formula  symmetry  case  experimental value  theory  remark  result
GeTiO3  R-3  freestanding sheet, 1 layer  -  rSCAN  doubtful: it includes the strain energy of another functional's geometry  formation energy per atom -2.5 eV/atom
YNbO4  P21  -  -  GGA-PBE  -  formation energy per atom -3.1 eV/atom
MgHg2  I4/mmm  (101) facet, 10.5 Å film  -  PBE+D3(BJ)  doubtful  DOS within ~0.2 eV of EF 0.353 states/eV per atom
ordered PtSe1.75Te0.25  -  freestanding sheet  -  r²SCAN  doubtful  electron affinity χ 4.9 eV
ordered Ga0.5Al0.5Sb  Cm  V_{Ga} (q = 0) (site 1 of 3), 36-atom cell, from the pure elements  -  GGA-PBE  doubtful: it includes the strain energy of another functional's geometry  energy of formation 1.5 eV
Te8S  C2  -  -  GGA-PBEsol  -  incompressibility 33 GPa
B19 Mg0.5Cd0.5  -  -  volume = 21.31 Å³/atom (diffraction)  PET-OMat-S (machine-learned potential)  -  volume per atom 22 Å³/atom
FeAg  P4/mmm  -  -  GGA-PBEsol  -  DOS within ~0.4 eV of EF 0.910 states/eV per atom; spin polarization near the Fermi level -66.89 %; max. atomic spin moment ms 2.799 μ_B; polarization-averaged intraband plasma energy 6.745 eV; Drude plasma frequency for light polarized in the basal plane 6.712 eV; Drude plasma energy ħω_p along the c axis 6.811 eV
thortveitite-type In2Si2O7  -  -  -  HSE06@PBE  -  computed maximum gap around the Fermi energy 4.442 eV; computed HOMO-LUMO energy gap ΔEHL 4.442 eV
Hf2Ge  I4/mcm  -  -  GGA-PBE  -  DOS within ~0.4 eV of EF 0.427 states/eV per atom
PtTe  R-3m  sheet, 1 layer  -  LDA  doubtful: it includes the strain energy of another functional's geometry  formation energy per atom -0.2 eV/atom
MgZn2S3  Cm  (010) surface, 5.7 Å film  -  LDA  -  valence band maximum below the vacuum level 6.0 eV
Ti2WMoSi4  Pmm2  Pb substituting for Ti (next to 6 Si, 2 Ti and 4 W), 1 in 8  -  AM05  doubtful: it includes the strain energy of another functional's geometry  substitutional energy 4.9 eV
Hf2SnSiO8  I-4m2  Y substituting for Hf (4-fold site), 1 in 4  -  GGA-PBEsol  -  total spin magnetic moment of the cell 0.987 μ_B; max. atomic spin moment ms 0.072 μ_B
HfS2  P63mc  freestanding sheet, 1 layer  -  HSE06  -  computed min. direct gap 2.993 eV
GeSi2N4  Pm  -  -  HSE06  -  computed maximum gap around the Fermi energy 5.315 eV; computed HOMO-LUMO energy gap ΔEHL 5.315 eV
Mg3PAs  Pm  Sb substituting for Mg (site 1 of 3), 1 in 18  -  GGA-PBEsol  -  computed HOMO-LUMO energy gap ΔEHL 0.000 eV
SiO2  -  slab cut parallel to the (0001) plane, about 13 Å thick  -  HSE06@PBE  -  electron affinity χ 4.0 eV
Fe3Sn  Fm-3m  (110) facet, 4.2 Å film  -  GGA-PBEsol  -  work function Φ 4.7 eV
Li3InGa  R3m  Li_{In} (q = 0), 35-atom cell  -  GGA-PBEsol  -  mean outward displacement of first-shell atoms from the defect site -0.022 Å; maximum atomic displacement in the host lattice 0.114 Å
MoSeTe  P-3m1  -  -  PET-OMat-S+D3(BJ) (machine-learned potential)  -  volume per atom 22 Å³/atom
GaAlAsSb  P3m1  -  -  PET-OMAD-S (machine-learned potential)  -  formation energy per atom -0.2 eV/atom
3R-MoSSe  -  -  -  r²SCAN  -  computed min. direct gap 1.750 eV
CdZnSSe  P3m1  S_{Se} (q = 0), under +1% of biaxial strain in the (0001) plane (on the ordered crystal's own axes), 36-atom cell  -  GGA-PBE  -  mean outward displacement of first-shell atoms from the defect site -0.087 Å; maximum atomic displacement in the host lattice 0.088 Å
rhombohedral GeSe  -  -  GeSe (Pnma): formation enthalpy = -50.3 kJ/mol, or -0.261 eV/atom (298.15 K, fluorine combustion calorimetry)  rSCAN  doubtful: it includes the strain energy of another functional's geometry  formation energy per atom -0.2 eV/atom
ordered Hf0.5Zr0.5O2  Pmmn  (100) facet, 3.6 Å film  -  SevenNet-l3i5 (machine-learned potential)  -  surface energy per unit area 0.8 J/m2
Ga4Al2Sb3As3  Cm  -  -  PET-OMAD-S+D3(BJ) (machine-learned potential)  -  volume per atom 25 Å³/atom
InBNP  R3m  (11-20) facet, 6.8 Å film  -  GGA-PBE  -  computed Eg 0.5 eV
CaCuF4  I4/mcm  Ca_{Cu} (q = 0), 24-atom cell  -  GGA-PBE  -  total spin magnetic moment of the cell 3 μ_B; max. atomic spin moment ms 0.717 μ_B
SrPbHfTiO6  Pmmm  -  -  WC  -  computed Eg 2.3 eV
La3YO4I4  I4mm  -  -  HSE03  doubtful: it includes the strain energy of another functional's geometry  mixing energy relative to LaOI and YOI in the P4/nmm structure 9.106 meV/atom
MgGaN  P4/nmm  (100) facet, 6.3 Å film  -  GGA-PBE  doubtful: it includes the strain energy of another functional's geometry  surface energy per unit area 1.2 J/m2